First-principles data

TiSn2O6 (P42/mnm) by HSE06 hybrid DFT → calculated electronic band gap 3.5 eV
monoclinic NaLi2SrCaPN4 (P2_1), site: Sr by r2SCAN+U, at the ground state's structure → estimated depth of the Ce³⁺ 5d level below the conduction band edge 0.50 eV
monoclinic W3TeS5 (Pm) by HSE06 hybrid DFT → calculated Eg^dir 1.70 eV
trigonal KSrCaNF2 (P3m1) by r2SCAN meta-GGA → G 31 GPa, Young's modulus of elasticity 78 GPa
beta-Ag2Te (P21/c) by r2SCAN+rVV10 → bulk modulus B 65 GPa; vs measured: bulk modulus = 66.48 GPa (monoclinic beta-Ag2Te, powder, 300 K, high-pressure XRD)
tetragonal copper magnesium aluminum telluride (CuMg2AlTe4) (I-4), Ni on the Cu site by the study of a defect (r2SCAN+rVV10, against HSE06's band edges) → defect formation energy (DFE) with EF at the center of the band gap, under defect-favoring growth conditions 0.87 eV
rhombohedral Zr4SiCN4 (10-14) (R3m) by r2SCAN meta-GGA → surface energy 2.3 J/m^2
Sc4Se2S (Cmmm) by r2SCAN meta-GGA → elongation of the crystal's equilibrium form 1.15, Wulff shape flatness 1.01, area fraction of the dominant facet family in the Wulff shape 70 %, weighted surface energy of the Wulff shape 0.55 J/m^2, 5 nm particle formation energy -1.473 eV per atom, degree of sphericity of the equilibrium crystal habit 0.80
Rb4TiO4 (C2/c), (11-1) surface by r2SCAN meta-GGA → surface energy 0.4 J/m^2
monoclinic ruthenium iridium phosphide (RuIrP2) (P2_1/m) by r2SCAN meta-GGA → theoretical density 10.55 g/cc, energy relative to competing phases 74 meV/atom, E_coh per atom 5.64 eV per atom, N(EF) 0.17 per eV per atom
monoclinic lead gallium telluride (PbGa3Te4) (C2/m) by r2SCAN+rVV10 → atomic volume 32 A^3/atom
hexagonal Sc3Hf2Ga3 intermetallic (P6_3/mcm), (10-10) surface plane by r2SCAN meta-GGA (remark: on the Sc side of (10−10), C next to Sc, H to Hf and Sc) → dissociative chemisorption energy of CH4 with fragments on neighbouring sites at the r²SCAN level -1.46 eV